Calculated properties

| Formula | Space group | System | measured | Theory | Remark | Result |
|---|---|---|---|---|---|---|
| L10 NbIr | - | - | volume = 15.65 Å³/atom (diffraction) | DFT-PBE | - | average volume per atom 16.1 Å³ per atom |
| WTiN | Pmn21 | on the lattice of ZrTiN | - | DFT-PBE | - | theoretical E_gap 0.00 eV |
| Cu2Al3 | No. 164 | +2% biaxial strain in the (0001) plane | - | DFT-PBEsol | - | ρλ product along [001] 15.04 10⁻¹⁶ Ω m²; E(ε) − E(0) 9.183 meV/atom; average in-plane stress (σ_xx + σ_yy)/2 (tensile > 0) 4.679 GPa |
| LiRuGa2 | No. 225 | - | - | DFT-PBEsol | without LO-TO splitting | maximum zone-center phonon frequency (no LO-TO splitting) 407 1/cm |
| AuIn2 | No. 225 | - | volume = 22.91 Å³/atom (diffraction) | DFT (r2SCAN) | - | average volume per atom 23.6 Å³ per atom |
| B2NP | No. 122 | +1% biaxial strain in the (110) plane | - | GLLB-SC | - | hole effective mass (harmonic mean over directions) 0.839 m₀ |
| HfSiC2 | No. 115 | - | - | DFT-PBEsol | - | bulk modulus 176 GPa |
| Ti2AlN | P63/mmc | at 10 GPa | - | DFT-PBEsol | - | DOS near E_F (about ±0.2 eV) 0.436 states/eV per atom |